DFT results

- monoclinic Zn2HgCdSe4 (Cm, #8), -1% uniaxial strain along [100]: PBEsol (remark: without LO-TO splitting) highest Γ-point phonon frequency 210 1/cm
- NbCrN (P4/nmm), -2% uniaxial strain along [001]: PBEsol (remark: without LO-TO splitting) highest Γ-point phonon frequency 628 1/cm
- BaScSiF (P4/nmm), +0.75% biaxial strain in the (100) plane: r2SCAN (remark: without LO-TO splitting) highest Γ-point phonon frequency 316 1/cm
- rhombohedral Lu4Ba3O9 (R3, #146), -2.4% biaxial strain in the (10-10) plane: PBEsol (remark: without LO-TO splitting) highest Γ-point phonon frequency 700 1/cm
- trigonal BeCaPH (P3m1, #156): PET-OMAD-S (machine-learned potential) (remark: without LO-TO splitting) highest Γ-point phonon frequency 1372 1/cm
- trigonal In4N2PSb (P3m1, #156), -3% biaxial strain in the (0001) plane: CHGNet 0.3.0 (machine-learned potential) (remark: doubtful: it relaxed to a cell whose proportions differ from the given one's by over 8%; without LO-TO splitting) highest Γ-point phonon frequency 409 1/cm
- TiWNbC3 (P3m1): SevenNet-l3i5 (machine-learned potential) (remark: without LO-TO splitting) highest Γ-point phonon frequency 649 1/cm
- rhombohedral InSc2C (R3m, #160): PBEsol (remark: without LO-TO splitting) highest Γ-point phonon frequency 507 1/cm
- tetragonal Al3Zn (I4/mmm, #139): PBEsol (remark: without LO-TO splitting) highest Γ-point phonon frequency 302 1/cm
- CuZnAs (P63mc), +1.6% biaxial strain in the (11-20) plane: PET-MAD-S 1.6 (machine-learned potential) (remark: without LO-TO splitting) highest Γ-point phonon frequency 228 1/cm
- tetragonal Al2SrTe4 (P4/nbm, #125), -3% biaxial strain in the (110) plane: r2SCAN (remark: without LO-TO splitting) highest Γ-point phonon frequency 378 1/cm
- cubic AlCr (Pm-3m, #221): r2SCAN (remark: not the ground state; without LO-TO splitting) highest Γ-point phonon frequency 330 1/cm
- tetragonal Cu4NiPd (P4/mmm, #123): HSE06 (remark: without LO-TO splitting) highest Γ-point phonon frequency 255 1/cm
- monoclinic AlGaZnS2O2 (C2, #5), +1% biaxial strain in the (001) plane: HSE06 (remark: without LO-TO splitting) highest Γ-point phonon frequency 699 1/cm
- SiW (P4/nmm): PBEsol (remark: without LO-TO splitting) highest Γ-point phonon frequency 385 1/cm
- cubic Sc4N3 (Pm-3m, #221): HSE06 (remark: without LO-TO splitting) highest Γ-point phonon frequency 514 1/cm
- double perovskite NbScBa2O6: N12 (remark: without LO-TO splitting) highest Γ-point phonon frequency 792 1/cm
- tetragonal VZrTi2Ge2 (P-4m2, #115): HSE06 (remark: without LO-TO splitting) highest Γ-point phonon frequency 343 1/cm
- hexagonal CsBr (P6_3/mmc, #194): PBEsol (remark: without LO-TO splitting) highest Γ-point phonon frequency 85 1/cm; vs expt.: CsBr (Pm-3m): highest zone-centre phonon = 76.39 cm⁻¹ (measured phonon dispersion)
- orthorhombic ZnCa3O4 (Cmmm, #65): rigid-ion Morse (force field) (remark: without LO-TO splitting) highest Γ-point phonon frequency 638 1/cm
- orthorhombic BiF3 (Cmcm, #63): MACE-MPA-0+D3(BJ) (machine-learned potential) (remark: without LO-TO splitting) highest Γ-point phonon frequency 426 1/cm
- Sr4GeSe5 (I4), on the lattice of Ca4GeSe5: PBEsol (remark: without LO-TO splitting) highest Γ-point phonon frequency 210 1/cm
- orthorhombic InGa3AsBi3 (Amm2, #38): GAM (remark: without LO-TO splitting) highest Γ-point phonon frequency 183 1/cm
- orthorhombic ZnV5 (Cmmm, #65): PET-MAD-S 1.6 (machine-learned potential) (remark: without LO-TO splitting) highest Γ-point phonon frequency 301 1/cm
- tetragonal AlGa2In2As5 (I-4m2, #119), +1.6% biaxial strain in the (001) plane: PBEsol (remark: without LO-TO splitting) highest Γ-point phonon frequency 348 1/cm
- tetragonal AgCd2Fe (P4/mmm, #123), +2% biaxial strain in the (001) plane: HSE12s (remark: doubtful; without LO-TO splitting) highest Γ-point phonon frequency 163 1/cm
- hexagonal Zn2Sc (P6/mmm, #191): PBEsol (remark: without LO-TO splitting) highest Γ-point phonon frequency 229 1/cm
- Sr2Fe2OS2F2 (I4/mmm): PBEsol (remark: without LO-TO splitting) highest Γ-point phonon frequency 514 1/cm
- Ba2Ir2AgRhB4 (C222): PET-OMat-S (machine-learned potential) (remark: without LO-TO splitting) highest Γ-point phonon frequency 646 1/cm
- Ca2CuO3 (Immm), -1% biaxial strain in the (100) plane: HSE06 (remark: without LO-TO splitting) highest Γ-point phonon frequency 686 1/cm; vs expt.: unstrained Ca2CuO3 (Immm): highest zone-centre phonon = 670 cm⁻¹ (powder, FTIR transmission)
- Ba2NF (R-3m): PBEsol (remark: without LO-TO splitting) highest Γ-point phonon frequency 388 1/cm
- FePdCu2 (P4mm), +2% uniaxial strain along [100]: PBEsol (remark: without LO-TO splitting) highest Γ-point phonon frequency 264 1/cm